Computed values

DFT (PBEsol) run on KAlHf₂O₆ (P4/mmm) finished: V/N = 13.0 A^3/atom
SCAN run on B4N3As (Pmm2) finished: V/N = 7.6 A^3/atom
MACE-MPA-0 (machine-learned potential) run on CaMnSi (P4/nmm), uniaxial [001] strain of +0.75% (remark: doubtful: it relaxed to a cell whose proportions differ from the given one's by over 8%) finished: V/N = 20.8 A^3/atom [expt.: unstrained CaMnSi (P4/nmm): volume = 20.82 Å³/atom (diffraction)]
PET-OMat-S (machine-learned potential) run on Zr2IrRuNi2Si4 (C222) finished: V/N = 14.7 A^3/atom
r2SCAN meta-GGA run on Cu3Au-type PdCu₃ finished: V/N = 12.4 A^3/atom [expt.: volume = 12.56 Å³/atom (diffraction)]
DFT (PBEsol) run on SrTiO₃ (P4mm) finished: V/N = 11.8 A^3/atom [expt.: SrTiO3 (Pm-3m): volume = 11.91 Å³/atom (diffraction)]
DFT (PBEsol) run on ordered Sc₀.₇₅In₀.₂₅N (Cmmm) finished: V/N = 11.6 A^3/atom
DFT (PBE) run on TaNbV2O10 (Pm) finished: V/N = 13.4 A^3/atom
PET-MAD-S 1.6 (machine-learned potential) run on NaHg₃ (Pm3̄m) finished: V/N = 24.8 A^3/atom
DFT (PBEsol) run on Hf₂N₂O (C2/c) finished: V/N = 12.2 A^3/atom
revPBE run on TlBiS2 (R-3m) finished: V/N = 29.1 A^3/atom [expt.: volume = 26.59 Å³/atom (295 K, diffraction)]
DFT (PBE) run on In₂Ni₃Sn₂ (C2/m) finished: V/N = 18.7 A^3/atom
DFT (PBEsol) run on tetragonal SrZrO3 (I4/mcm) finished: V/N = 14.0 A^3/atom [expt.: SrZrO3 (Pnma): volume = 13.79 Å³/atom (diffraction)]
DFT (PBEsol) run on LaYO₃ (P3m1), uniaxial [0001] strain of -0.75% finished: V/N = 14.6 A^3/atom
DFT (PBEsol) run on Ga₂CS (P3m1), (101̄0) biaxial strain, ε = +2.4% (remark: doubtful) finished: V/N = 16.9 A^3/atom
Tersoff (force field) run on zinc-blende SiC, (001) biaxial strain, ε = +4.5% finished: V/N = 10.9 A^3/atom [expt.: unstrained SiC (F-43m): volume = 10.35 Å³/atom (diffraction)]